We ran GGA-PBE on SnWO5 (I4mm) (at 6 GPa) and found that its computed band gap is 2.13 eV.

Measurements on SiC (3C, F-43m) find a smallest direct gap of 6.0 eV (298 K). When moissanite-6H (carborundum) (initial space group P63mc, form 2) is calculated with vdW-DF-cx, the computed smallest direct gap is 3.078 eV.

When Ce2SbO2 (I4/mmm) is calculated with GGA-PBEsol, the density of states within about 0.2 eV of the Fermi level is 1.841 states/eV per atom, the spin polarisation near the Fermi level is 93.93 % and the largest spin moment on one atom is 0.518 μB.

Experiment gives Y2MnNiO6 (P21/c) a saturation moment per atom of 0.497 μB (polycrystal, 5 K, magnetization up to 5 T). We ran GGA-PBE on Y2MnNiO6 (P-6m2) and found that its magnetic moment is 0.38 μB/atom.

We ran PET-OMat-S (machine-learned potential) on Zr3TiZnAl3 (Pm) and found that its bulk modulus is 100 GPa.

When CdZn3Te4 (Amm2) (+2.4% uniaxial strain parallel to [001]) is calculated with GGA-PBE, the lattice constant a is 4.395 Å, the lattice constant b is 8.804 Å, the lattice constant c is 12.87 Å, the density is 5.463 g/cm³, the mean distance to the nearest neighbour is 2.699 Å and the shortest distance from Zn to its first shell of neighbours is 2.662 Å.

We ran GGA-PBE on RuNi3Si2 (P-3m1) (remark: doubtful: the average over energy may be far from the value at the Fermi level itself, and can even change the other way) and found that its density of states within about 0.2 eV of the Fermi level is 0.587 states/eV per atom.

When Ga3AlN4 (P-43m) (+0.5% uniaxial strain parallel to [111]) is calculated with GGA-PBE, the lattice constant a is 4.517 Å, the density is 5.266 g/cm³, the mean distance to the nearest neighbour is 1.932 Å, the shortest distance from N to its first shell of neighbours is 1.909 Å, the longest distance from N to its first shell of neighbours is 1.975 Å and the mean transverse strain is -0.082 %.

We ran GGA-PBEsol on NiAl7 (I4/mmm) (+3.6% biaxial strain in (001), no Poisson relaxation) and found that its density of states within about 0.2 eV of the Fermi level is 0.334 states/eV per atom and its mean in-plane stress, positive in tension is 7.493 GPa.

In the lab, SnO2 (P42/mnm) shows a shear modulus of 101.8 GPa (cassiterite (rutile structure), 298 K, isotropic average), a Young's modulus of 230 GPa (typical, dense ceramic), a C11 of 261.7 GPa (cassiterite (rutile structure), 298 K), a C12 of 177 GPa (single crystal, ultrasonic pulse superposition), a C13 of 155.5 GPa (single crystal) and a C33 of 449.6 GPa (single crystal). We ran BLYP on rutile tin(IV) oxide (remark: doubtful) and found that its shear modulus (Hill average) is 66.75 GPa, its Young's modulus (Hill average) is 171.7 GPa, its elastic constant C11 is 157.1 GPa, its elastic constant C12 is 109.7 GPa, its elastic constant C13 is 100.2 GPa and its elastic constant C33 is 317.4 GPa.

We ran GGA-PBE on Ir2GeSi (P21) (-1.5% biaxial strain in the (001) plane) and found that its longest distance from Ge to its first shell of neighbours is 3.063 Å and its strain normal to the (001) plane is 1.924 %.

We ran PET-OMat-S (machine-learned potential) on GeSiO3 (Amm2) (remark: without LO-TO splitting) and found that its highest zone-center phonon is 902 cm-1.

We ran GGA-PBEsol on beta-pyrochlore CsW2O6 and found that its density of states within about 0.4 eV of the Fermi level is 0.502 states/eV per atom.

We ran GGA-PBEsol on LiAlSn2O6 (R3) (biaxially strained by +1.2% in the (0001) plane) (remark: doubtful) and found that its hole mass (harmonic mean over directions) is 1.971 m_e.

We ran r²SCAN on LuTa3O9 (P21/m) (biaxially strained by -1.5% in the (100) plane) and found that its computed smallest direct gap is 4.093 eV.

When MgHgSeTe (Pmm2) is calculated with PET-OMat-S (machine-learned potential), the formation energy is -0.60 eV/atom.